- hexagonal Au5La [P6/mmm, #191], zinc on the gold site (Zn_Au) (6-fold site), 3.33% Zn: r2SCAN unit cell dimension a 5.599 Å, lattice constant c 4.642 Å, average distance from the dopant site to its 6 nearest neighbors 2.703 Å, volumetric strain based on volume per atom -0.403 %
- tetragonal Rb2TeO4 [I4/mmm, #139], nitrogen on the oxygen site (N_O) (next to 2 Te), 1 in 20: r2SCAN unit cell dimension a 4.020 Å, lattice constant c 14.08 Å, average distance from the dopant site to its 2 nearest neighbors 2.037 Å, volumetric strain based on volume per atom 0.654 %
- cubic GaMn4Ti [F-43m, #216]: r2SCAN unit cell dimension a 6.613 Å, crystallographic density Dx 7.747 g/cm^3, ⟨dNN⟩ 2.465 Å, mean Ga–neighbor distance (16 nearest neighbors) 2.771 Å
- orthorhombic Ni3Rb2S4 [Fmmm, #69]: r2SCAN unit cell dimension a 5.865 Å, unit cell dimension b 9.934 Å, lattice constant c 13.80 Å, crystallographic density Dx 3.925 g/cm^3, ⟨dNN⟩ 2.466 Å, closest atom–atom distance 2.197 Å; vs expt.: a = 9.926, b = 13.649, c = 5.875 Å (powder X-ray diffraction, on the paper's own axes)